[r2SCAN] MgSb2O6 (P-31m): volume = 11.7 Å³ per atom; vs measured: MgSb2O6 (P42/mnm): volume = 10.97 Å³/atom (diffraction)
[r²SCAN+D4] TeSO5 (P-1): volume = 13.5 Å³ per atom
[r2SCAN] Al3Cu2RbO6 (P2_1/m), nonmagnetic calculation: volume = 13.4 Å³ per atom
[r2SCAN] GaNi (Cmcm): volume = 12.4 Å³ per atom; vs measured: GaNi (Pm-3m): volume = 12.09 Å³/atom (diffraction)